Computed values

| compound | symmetry | system | lab value | theory | remark | result |
|---|---|---|---|---|---|---|
| RhSnS | P21/c | - | - | r2SCAN | - | volume 19 Å³/atom |
| PbCdSn2S4 | P2/m | - | - | PBEsol | - | bulk modulus 64 GPa |
| Pb2MgZnSe4 | Pm, No. 6 | on the lattice of Pb2CdZnSe4 | - | B1WC | - | calculated smallest direct gap 2.592 eV |
| potassium tantalum oxide | Pm-3m, No. 221 | +0.75% shear strain between [110] and [001] | unstrained KTaO3 (Pm-3m): smallest direct gap = 4.15 eV (295 K, spectroscopic ellipsometry) | DD-RSH-CAM | - | calculated smallest direct gap 4.934 eV |
| Li2CaZrAs4 | P4mm | - | - | r2SCAN | - | density of states within about 0.2 eV of the Fermi level 0.316 states/eV per atom |
| LaCoPtSi2 | P4/nmm | spins alternating (100) planes | - | HSE06 | doubtful: it includes the strain energy of another functional's geometry | energy relative to the ferromagnetic start -165.8 meV per Co atom |
| SrPbLa2CoTe2O12 | R3 | - | - | HSE06 | - | density 7.115 g/cm³; mean distance to the nearest neighbour 2.053 Å; lattice constant a 5.670 Å; lattice constant c 27.13 Å; mean distance from the Pb site to its 12 nearest neighbours 2.963 Å |
| MgZrSi2O7 | C2, No. 5 | - | - | GW (G0W0 from HSE06) | - | calculated band gap 7.6 eV |
| Li2Ba2SbBi | P-6m2 | - | - | HSE06 | - | volume 33 Å³/atom |
| TiNbW2Al12 | Pmmm, No. 47 | +1% uniaxial strain along [100] | - | HSE03 | - | density of states within about 0.4 eV of the Fermi level 0.271 states/eV per atom |
| β-aluminium titanate | - | +2.4% biaxial strain in the (001) plane, other dimensions held | - | r2SCAN | - | hole mass (harmonic mean over directions) 1.007 m_e; energy relative to the unstrained cell 16.93 meV/atom; mean in-plane stress, positive in tension 10.94 GPa |
| MnGa2S2Se2 | P1, No. 1 | - | - | MN15-L | - | net moment 0.7 μB/atom |